First-principles data

## TaVWRu in P4mm, -1.5% uniaxial strain along [110]
rVV10 results
electronic density of states near the Fermi level (within about 0.2 eV): 0.544 states/eV per atom
average Fermi velocity: 3.145 10⁵ m/s
E(ε) − E(0): 2.866 meV atom⁻¹
uniaxial normal stress (compression negative): -3.813 GPa

## CoMn2Ge in F-43m, -1.5% [001] uniaxial strain
PBEsol results
magnetization M: 0.75 μ_B/atom
expt.: unstrained CoMn2Ge (F-43m): saturation moment per atom = 0.7475 μB (polycrystal, 5 K, SQUID)

## Cu3Ta in P-6m2
EAM (force field) results
softest optical mode frequency at q = 0 (negative if unstable): 50.03 cm-1

## NiBa in P63/mmc
revTPSS results
remark: doubtful
average Fermi velocity: 2.313 10⁵ m/s

## alpha2-GaTi3
r²SCAN+rVV10 results
volume: 16.0 Å³ per atom
expt.: volume = 16.54 Å³/atom (diffraction)

## Pd3W in I4/mmm, -1% [110] uniaxial strain
HSE06 results
electronic density of states near the Fermi level (within about 0.2 eV): 0.478 states/eV per atom
average Fermi velocity: 5.392 10⁵ m/s
E(ε) − E(0): 1.393 meV atom⁻¹
uniaxial normal stress (compression negative): -3.139 GPa

## AuAgTi in I4mm
PBEsol results
remark: without LO-TO splitting
highest Γ-point phonon frequency: 231 cm-1

## PbHgCu2S4 in I-42m, under biaxial strain of +2% in the (001) plane, other dimensions fixed
PET-OMat-S (machine-learned potential) results
remark: without LO-TO splitting
highest Γ-point phonon frequency: 261 cm-1

## InAl3Sb4 in P-43m, at 1 GPa
mBEEF results
volume: 30.1 Å³ per atom

## Al2Ga2In3As7 in R3m
PBEsol results
Voigt–Reuss–Hill shear modulus: 32.94 GPa
polycrystalline Young's modulus (Hill): 84.08 GPa
elastic stiffness constant C11: 111.1 GPa
elastic stiffness constant C12: 40.66 GPa
elastic stiffness constant C13: 34.17 GPa
elastic stiffness constant C33: 123.3 GPa

## Mg2NF in R-3m
r2SCAN results
volume: 10.9 Å³ per atom
expt.: Mg2NF (I41/amd): volume = 11.00 Å³/atom (diffraction)

## LaY2Sn in P4/mmm
PET-MAD-S 1.6 (machine-learned potential) results
remark: without LO-TO splitting
highest Γ-point phonon frequency: 142 cm-1

## TiSb2Rh9 in P-3m1, lattice fixed to that of TiV2Rh9
r2SCAN results
mean distance to the closest neighbouring atom: 2.651 Å
avg. NN distance at the Sb site (12 neighbors): 2.686 Å

## La3AsO6 in R-3
SevenNet-l3i5 (machine-learned potential) results
formation enthalpy: -2.77 eV per atom

## Zr4N in Cmmm
PBEsol results
formation enthalpy: -0.78 eV per atom

## RbAgTe in P-6m2
PET-OMAD-S (machine-learned potential) results
remark: without LO-TO splitting
highest Γ-point phonon frequency: 142 cm-1

## Cu2GeS2Se in Imm2, -0.5% biaxial strain in the (001) plane
HISS results
volume: 19.4 Å³ per atom

## In2GeSTe2 in P3m1
SOGGA11 results
remark: doubtful: it relaxed to a cell whose proportions differ from the given one's by over 8%
formation enthalpy: -0.28 eV per atom

## GeSi7C2 in R3m
HSE03 results
theoretical bandgap energy: 0.00 eV

## MoMg3P4 in Pmn21
vdW-DF2 results
formation enthalpy: -0.53 eV per atom

## Ge2STe in Cm, +1.5% biaxial strain in the (100) plane, other dimensions held
SevenNet-l3i5 (machine-learned potential) results
remark: doubtful: it relaxed to a cell whose proportions differ from the given one's by over 8%
E(ε) − E(0): 2.839 meV atom⁻¹
mean in-plane stress (negative in compression): 1.192 GPa

## MoCo2Si3 in P-4m2
MVS results
electronic density of states near the Fermi level (within about 0.2 eV): 0.031 states/eV per atom

## N2S3O2 in C2/c, external pressure of 6 GPa
r²SCAN+D3(BJ) results
unit-cell parameter a: 15.44 Å
b-axis lattice constant: 4.232 Å
c-axis length: 5.832 Å
mass density: 2.750 g/cm³
mean distance to the closest neighbouring atom: 1.512 Å
minimum first-shell distance around S: 1.471 Å
expt.: N2S3O2 (C2/c): a = 16.329, b = 4.518 Å (X-ray structure determination, on the paper's own axes)

## GaAlN2 in R-3m, at 3 GPa
HSE06 results
theoretical direct band gap: 4.394 eV

## Al2RuW in Cmcm
BLYP results
electronic density of states near the Fermi level (within about 0.2 eV): 0.800 states/eV per atom

## ordered Zn0.4Cd0.6S0.6Se0.4 in R3m
r²SCAN+D4 results
theoretical bandgap energy: 1.05 eV

## AlNiCo2 in P4/mmm, external pressure of 12 GPa
HSE06 results
remark: without LO-TO splitting
highest Γ-point phonon frequency: 368 cm-1

## Ni4Al3Ge in Im-3m
r2SCAN results
electronic density of states near the Fermi level (within about 0.4 eV): 0.357 states/eV per atom
highest Γ-point phonon frequency of the simulation cell: 357.5 cm-1
ΔH_mix relative to NiAl (Pm-3m) and NiGe (Pm-3m): -24.30 meV atom⁻¹

## ordered In0.25Ga0.75P0.5Sb0.5 in P3m1, under biaxial strain of +3% in the (0001) plane, other dimensions fixed
PBEsol results
remark: without LO-TO splitting
highest Γ-point phonon frequency: 324 cm-1

## PtRuSc2 in P4/mmm, +3% (100) biaxial strain
SOGGA results
softest optical mode frequency at q = 0 (negative if unstable): 119.0 cm-1

## FeMnB2 in Amm2
r2SCAN results
remark: without LO-TO splitting
highest Γ-point phonon frequency: 792 cm-1

## MoMgSe4 in C2/c, +1.5% (010) biaxial strain
rVV10 results
theoretical bandgap energy: 0.00 eV